Calculated properties

Formula & Symmetry & Case & Theory & Remark & Result & experiment \\
\hline
amorphous SiO2 with 4.1 OH per nm² & - & reaction O-H* + Hf(MeCp)2Me2 → O-Hf(MeCp)2Me* + CH4 (Hf(MeCp)2Me2 = dimethylbis(methylcyclopentadienyl)hafnium) at a full inhibitor layer of acetic acid (bound by AcOH + OH* → C2H3O2* + H2O; 3.4 per nm²), 1.45 nm² cell & r²SCAN+rVV10 & one patch of a glass that a learned potential made; the slab has a lower form & Bader charge of the reacting O atom at the transition state -1.52 e; Bader charge of the reacting H atom at the transition state 0.51 e; Bader charge of the reacting Hf atom at the transition state 2.24 e; Bader charge of the reacting C atom at the transition state -0.49 e & - \\
underdense amorphous InGaZnO$_4$ of density 4.75 g/cm³ & - & Ga atom (bonded to 4 O; 2.41 Å from the defect) at interstitial H (charge -1; as a hydroxyl; nearest metals Ga at 2.4 Å, Zn at 2.5 Å, In at 2.5 Å, Zn at 3.0 Å and In at 3.0 Å) & r²SCAN & such values missed their lab check; a learned potential made the glass; it may ionize in a larger cell; metals trap two of the electrons, and in HSE06 such forms are almost never as stable as charge +1; the sign means little, as η is near 1 & quadrupole coupling C_Q of ⁷¹Ga -24.3 MHz; field-gradient asymmetry η 0.91 & - \\
polar Pca2₁ phase of HfO$_2$ with 6.25 cat.% La and 3.12 cat.% Mo & - & zero pressure, one Hf$_{29}$La$_2$MoO$_{64}$ SQS & HSE & not checked against measurements & mean optical permittivity 4.46 & - \\
P interstitial in a-Ta$_2$N & - & inserted into the largest voids, then relaxed, average over sites & PBEsol on r²SCAN geometries & not checked against measurements; a learned potential made the glass; the glass settled further at some sites & solution energy (against bulk P) -2.15 eV & - \\
a 3-atom Ru cluster on bare NiAl(110) & - & lowest heaped or upright form & r²SCAN+rVV10 & - & shortest Ru-Ru distance within the cluster 2.35 Å; shortest distance to a surface Ni atom 2.38 Å; net Bader charge on the cluster -1.34 e; net Hirshfeld spin moment on the cluster 5.4 μB; adhesion energy against the free cluster frozen in this shape (positive if bound) 6.51 eV & - \\
gas-phase reaction Pt(CH3)3Cp → Pt(CH3)3 + Cp & - & - & a collision-limit estimate on CCSD(T)//PBE0-D3(BJ) with Lindemann falloff & not checked against measurements & log10 of an upper bound on the rate constant in s⁻¹ (300 °C, in 100 Pa of N2) -8.8 & - \\
surface reaction CH$_2$C(C)CC(CH)CH$_2$_ads → CH$_2$C(C)CC(CH)CH_ads + H_ads on single-crystal Ru(10$\bar{1}$5) & - & - & rev-vdW-DF2 & not checked against measurements & reaction energy (each species adsorbed separately) 0.44 eV & - \\
hydroxylated monoclinic HfO$_2$ ($\bar{1}$11) facet with 2.3 terminal OH and 2.3 μ-OH groups per nm² & - & surface Hf atom (bonded to 6 O, and to O of the adsorbate; 1.6 Å below the adsorbate-free surface's top heavy atom; one of 2 alike) beside the adsorbed product of the step O-H* + Si(nPr)(OMe)3 → O-Si(nPr)(OMe)2* + MeOH, areal coverage of 0.76 per square nanometer & PBEsol ΔSCF on r²SCAN+rVV10 geometries & its lab check passed, but had no case like this; the product may have lower forms; less sure for a transition metal in a compound & core-level Hf 4f7/2 binding-energy shift (relative to the substrate's own line) 0.13 eV & - \\
isolated neutral Br–Cd atom pair & - & lowest electronic state found, interaction energy divided by the bare nuclear Coulomb repulsion & scalar-relativistic r²SCAN & not checked against measurements & screening function (1.3 Å apart) 0.00270; screening function (1.4 Å apart) 0.00189; screening function (1.5 Å apart) 0.00130; screening function (1.6 Å apart) 0.000866; screening function (1.8 Å apart) 0.000314; screening function (2 Å apart) 2.23e-05 & - \\
bare Si(100) p(2×2) surface with tilted dimers & - & F atom (bonded to Ta; F-Ta 1.83 Å) of intact adsorbed TaF5, areal coverage of 0.85 per square nanometer & r²SCAN on r²SCAN+rVV10 geometries & partly dissociated, with a bond stretched by over 18% & Bader charge of F (ground state) -0.60 e & - \\
gas-phase SiH$_2$Cl$_2$ activation by IrCl(CO)$_2$ through oxidative addition to yield Ir(SiH$_2$Cl)Cl$_2$(CO)$_2$ & - & - & transition-state theory with Eckart tunneling on PBE0-D3(BJ)//ωB97X-D3(BJ) & the same calculation in ωB97M-V missed its lab check on rates; overstated, as the saddle lies below the reactants; may be far slower at low pressure & log10 of the rate constant in cm³ molecule⁻¹ s⁻¹ (100 °C, high-pressure limit) -10.8; log10 of the rate constant in cm³ molecule⁻¹ s⁻¹ (200 °C, high-pressure limit) -11.8; log10 of the rate constant in cm³ molecule⁻¹ s⁻¹ (300 °C, high-pressure limit) -12.5; log10 of the rate constant in cm³ molecule⁻¹ s⁻¹ (400 °C, high-pressure limit) -12.9 & - \\
rutile-type TiO$_2$ with 2 substitutional Al on the Ti sublattice and 1 vacancy on the O sublattice per 8-formula-unit cell & - & lowest in energy of the configurations sampled, (110) film fully strained on RuO$_2$, Cm structure, undistorted rutile axes a ≤ b, monodomain at 0 K with strain held fixed & r²SCAN+rVV10 with PBEsol's Born charges and ε∞ & this method missed its lab check; the cell is polar, so this may be a frozen ferroelectric's response; undoped rutile TiO2 comes out much too soft & lowest principal static permittivity 29.0; middle principal static permittivity 32.2; highest principal static permittivity 65.6 & - \\
AlH(CH$_3$)$_2$F(ads) → AlH(CH$_3$)$_2$(ads) + F(ads) on RhAl(110) with mixed Al/Rh termination & - & - & harmonic transition-state theory on RPBE//rev-vdW-DF2 & a bond is so stretched that an adsorbate may be little more than its pieces & log10 of the backward rate constant in s⁻¹ (300 °C, per site at unit coverages) 8.8 & - \\
an O vacancy near the interface of amorphous HfO2 on amorphous SiO2 & - & 0.8 Å into the amorphous SiO2 from interface 1, total charge +2, reaction: H in the O vacancy + H on a nearby anion → the vacancy + H2 & HSE & one path at one site in one model; an end point may not be fully relaxed; may include a change elsewhere in the stack; more than one step, with one saddle converged; the products have a lower arrangement; not checked against measurements & reverse barrier 1.07 eV & - \\
TiSi2 & Fddd & - & PBEsol on r²SCAN geometries & - & energy of formation -0.67 eV per atom & formation enthalpy = -170.9 kJ/mol (powder, high-temperature calorimetry) \\
gaseous CrO⁻ & - & sextet, anion of: chromium monoxide & ωB97X-D3(BJ) & a ground state's spin is unsure & Cr-O distance 1.665 Å & - \\
non-crystalline Si$_3$N$_4$ with 4.3 surface NH$_2$ and 4.3 surface NH per square nanometer & - & (1-ethyl-1,4-cyclohexadiene)(ethylbenzene)ruthenium adsorbed on a full inhibitor layer of acetylacetone (enol) (bound by Hacac + NH2* → C5H7O2* + NH3; 3.4 per nm²), 1.16 nm² supercell & rev-vdW-DF2//r²SCAN+rVV10 & not checked against measurements; crowded by its periodic images; one patch of a glass that a learned potential made; the slab has a lower form & molecular adsorption energy (negative if bound) -0.83 eV & - \\
amorphous Ga-Zn-O with Ga:Zn = 5:1 & - & random atom, pristine & LAK ΔSCF on r²SCAN geometries & not checked against measurements; a learned potential made the glass & core-level O 1s binding-energy shift (relative to its element's mean in the defect-free film, highest of 16 sites) 0.82 eV; scatter (1σ) of the core-level O 1s binding-energy shift (over 16 sites) 0.50 eV; core-level O 1s binding-energy shift (relative to its element's mean in the defect-free film, mean over the 4 sites where it's bonded to 2 Ga and 1 Zn) -0.03 eV; core-level O 1s binding-energy shift (relative to its element's mean in the defect-free film, mean over the 7 sites where it's bonded to 3 Ga) 0.31 eV; core-level Zn 2p binding-energy shift (relative to its element's mean in the defect-free film, mean over 4 sites) -0.35 eV; core-level Zn 2p binding-energy shift (relative to its element's mean in the defect-free film, lowest of 4 sites) -0.57 eV & - \\
bond-breaking attack by aqueous HF, with HCl present, on the Si–O bond of the low-k SiOCH model cluster Si(CH$_3$)$_3$–OSiH$_3$ & - & direct mechanism with no adduct intermediate, 3 additional explicit waters, preformed etchant complex at 1 mol/L & ωB97M-V/SMD//B3LYP-D4 & this method missed its lab check; the change with temperature is unreliable & Gibbs energy barrier at 80 °C (largest rise from the reactants or any minimum reached first) 89.5 kJ/mol; log10 of the Eyring rate per bond in s⁻¹ (80 °C, 1 mol/L of preassociated etchant) -0.4 & - \\
SiH$_2$I$_2$ on unpassivated, bare Mo(110) & - & coverage 0.89 per nm², reacted: split into Si (on Mo), 2 × H (on Mo) and 2 × I (on Mo), 2 Si-H and 2 I-Si bonds opened & rev-vdW-DF2 & - & shortest bond from adsorbate Si to surface Mo 2.45 Å & - \\
a Si vacancy with added 3 H near the interface of HfO2/SiO2 on Si0.75Ge0.25(001) strained to Si & - & 3.1 Å into the Si0.75Ge0.25 from interface 1, the upper (001) face of Si0.75Ge0.25 against SiO2 & HSE & one site in one model & net spin moment (charge state +1) 0.00 μB & - \\
rearranged fluorinated (110)-oriented rutile TiO$_2$ surface with terminal and bridging F species, after adsorption of 3.5 × 10¹⁴ HF molecules/cm² & - & 1.15 nm² surface cell & r²SCAN+rVV10 & a rebuilt layer, which a real surface needn't reach; from a provisional projection; sensitive to the slab's thickness & mean H-O ICOHP (added H bonded to 1 O) -8.79 eV; mean H-O bond order ICOBI (added H bonded to 1 O) 0.68 & - \\
clean TiC(100) surface with an adsorbed Ti_5 cluster & - & non-reacted adsorption configuration & GGA-PBEsol & the same calculation in r2SCAN+rVV10 missed its lab check; rests on an intact structure that is metastable against reacting with the surface & energy of the heaped or upright form less the flat-lying form 0.78 eV & - \\
interfacial F in the Mo(110)/N-TiN(111) coincidence interface (N-terminated TiN) & - & interfacial solute density of one atom per 0.98 nm², 14:13 surface cells in coincidence at 0.8°, TiN side strained by 0.2% and -2.7% & r²SCAN & this method missed its lab check; an idealized interface, with no sites tried inside the TiN; the fracture surfaces are metastable & Rice-Wang change in the work of separation per solute atom (negative if embrittling) (solute on the TiN fracture surface) -2.68 eV; change in the work of separation per area (solute on the TiN fracture surface) -0.44 J/m² & - \\